Computed values

1. FeGe2 [I4/mcm]: HSEsol electronic density of states near the Fermi level (within about 0.2 eV) 0.209 states/eV per atom, spin polarization around the Fermi energy 53.98 %, max. atomic spin moment m_s 2.535 μ_B; vs lab value: ordered moment = 1.2 μB (for Fe)
2. Hg4SSe2Te [P4/mmm, #123]: LDA electronic density of states near the Fermi level (within about 0.2 eV) 0.554 states/eV per atom
3. Ba2IrO3 [Immm, #71]: vdW-DF-cx electronic density of states near the Fermi level (within about 0.2 eV) 0.273 states/eV per atom
4. Au3CuAg2 [C2/m, #12], +1.5% uniaxial strain along [010]: r²SCAN electronic density of states near the Fermi level (within about 0.2 eV) 0.262 states/eV per atom, strain energy per atom 0.287 meV per atom, longitudinal stress in uniaxial tension (+) or compression (−) 0.449 GPa
5. IrGaAl2 [Cmcm, #63]: r²SCAN+rVV10 electronic density of states near the Fermi level (within about 0.2 eV) 0.234 states/eV per atom
6. CsRbZn2Bi2 [P4mm]: r²SCAN+SOC electronic density of states near the Fermi level (within about 0.2 eV) 0.129 states/eV per atom
7. Hf3AuAl3Si2 [P-62m, #189]: SCAN+rVV10 electronic density of states near the Fermi level (within about 0.2 eV) 0.476 states/eV per atom
8. Au4PdSn3 [Pmm2]: optPBE-vdW electronic density of states near the Fermi level (within about 0.2 eV) 0.437 states/eV per atom